Computed values

crystal & space group & case & method & remark & result & lab value \\
\hline
c-silicon & - & - & PBE+SOC & - & volume per atom 21 Å^3/atom & volume 20.02 Å³/atom (298 K, diffraction) \\
LiCrS2 & #12 & uniaxial [001] strain of +1%, laterally clamped & DFT-r2SCAN & - & magnetization M 0.0 μB per atom & - \\
WMoO6 & - & nanosheet & DFT-r2SCAN & - & computed energy band gap 0.2 eV & - \\
GaIn3N4 & P-43m & - & AM05 & doubtful: the gap is so narrow that the bands may be crossed or inverted & computed smallest direct gap 0.031 eV & - \\